1T-SnSe2 (P-3m1); B3LYP (remark: it relaxed far from the starting structure); calculated lowest direct bandgap: 2.15 eV [expt.: smallest direct gap = 1.62 eV (optical measurement)]
RbAuI3 (C2/m); LAK; calculated lowest direct bandgap: 1.17 eV
Tl2Hg3Te4 (C2/c); OFR2; calculated lowest direct bandgap: 0.77 eV [expt.: optical gap = 0.9 eV (at an unstated temperature)]
defect chalcopyrite ZnGa2Se4 (I-4), at the r2SCAN geometry; B3LYP; calculated lowest direct bandgap: 2.76 eV [expt.: band gap = 2.2 eV (defect chalcopyrite, 298 K, approximate)]
cubic perovskite BaZrO3; r²SCAN+D4; calculated lowest direct bandgap: 3.97 eV [expt.: smallest direct gap = 4.86 eV (cubic perovskite, UV-visible transmittance)]
chalcopyrite CuAlSe2, at the r2SCAN geometry; DD-r²SCANH with spin-orbit coupling; calculated lowest direct bandgap: 2.48 eV [expt.: band gap = 2.7 eV (chalcopyrite, direct)]
NaSmP2S6 (P21/c); GGA-PBE (remark: 4f levels left out); calculated lowest direct bandgap: 2.84 eV
BaFe2Se3 (Pnma); HSE06+D3; calculated lowest direct bandgap: 1.99 eV [expt.: band gap = 0.25 eV (single crystal, 300 K, optical conductivity onset from reflectivity)]
RbSb (P212121); r²SCANh; calculated lowest direct bandgap: 1.24 eV [expt.: band gap = 0.88 eV]
Li2WO3(TeO3) (P21/c); r²SCAN; calculated lowest direct bandgap: 4.04 eV
double perovskite Ba2MgWO6, at the r2SCAN geometry; QSGW; calculated lowest direct bandgap: 5.92 eV
FeGe(OH)6 (P1); HSE06+D3 (remark: D3 may have made this false); calculated lowest direct bandgap: 3.56 eV
SnP2S6 (R3), after r2SCAN+rVV10 structural relaxation; HSE06 with spin-orbit coupling; calculated lowest direct bandgap: 2.36 eV
CsBiGeS4 (P21/c), after r2SCAN+rVV10 structural relaxation; PBE0; calculated lowest direct bandgap: 3.44 eV
dimorphite (As4S3) (Pnma); HSEsol; calculated lowest direct bandgap: 2.78 eV
cubic Tl2Cd2(SO4)3; r²SCANh; calculated lowest direct bandgap: 5.93 eV
chalcostibite CuSbS2, after r2SCAN+rVV10 structural relaxation; r²SCAN0; calculated lowest direct bandgap: 2.49 eV [expt.: smallest direct gap = 1.41 eV (orthorhombic chalcostibite, powder, UV-VIS-NIR diffuse reflectance)]
pyrite-type PtSb2 (Pa-3), on the r2SCAN structure; HSE; calculated lowest direct bandgap: 0.31 eV [expt.: smallest direct gap = 0.4 eV]
pyrophanite (MnTiO3) (R-3), geometry optimized at the r²SCAN+U level; r²SCAN0; calculated lowest direct bandgap: 4.78 eV
KAg11V4O16 (Pbca), at the r2SCAN geometry; HSE06 with spin-orbit coupling; calculated lowest direct bandgap: 2.06 eV
Tl2Hg3S4 (C2/c), after r2SCAN+rVV10 structural relaxation; DD-r²SCANH with spin-orbit coupling; calculated lowest direct bandgap: 2.46 eV
Ba2YInTe5 (Cmc21), on the r2SCAN+rVV10 structure; DD-RSH-CAM with spin-orbit coupling; calculated lowest direct bandgap: 1.41 eV [expt.: band gap = 1.36 eV (powder, diffuse reflectance)]
wolframite-type ZnWO4; r²SCAN+rVV10; calculated lowest direct bandgap: 3.32 eV
K2NiF4-type Ba2ZrS4; PBE0; calculated lowest direct bandgap: 2.22 eV
LiCa3OsO6 (R-3c); HSEsol; calculated lowest direct bandgap: 2.57 eV
IrSb3 (Im-3); OFR2; calculated lowest direct bandgap: 0.26 eV
mixed-valence perovskite CsAuBr3; r²SCAN0; calculated lowest direct bandgap: 2.17 eV [expt.: optical gap = 1.6 eV (distorted perovskite, optical reflectivity)]
Li2In2GeSe6 (Cc); B3LYP; calculated lowest direct bandgap: 2.49 eV [expt.: band gap = 2.3 eV (powder)]
CsHoZnTe3 (Cmcm); SCAN (remark: 4f levels left out); calculated lowest direct bandgap: 1.66 eV [expt.: band gap = 2.12 eV (orthorhombic, approximate)]
GaF3 (R-3c), on the r2SCAN structure; HSE06 with spin-orbit coupling; calculated lowest direct bandgap: 7.76 eV [expt.: band gap = 9.6 eV (rhombohedral)]
chalcopyrite CdGeAs2, after r2SCAN+rVV10 structural relaxation; B3LYP; calculated lowest direct bandgap: 0.63 eV [expt.: band gap = 0.54 eV (298 K)]
α-ZrW2O8, at the r2SCAN geometry; G0W0 from HSE06; calculated lowest direct bandgap: 6.50 eV [expt.: band gap = 4.0 eV (powder)]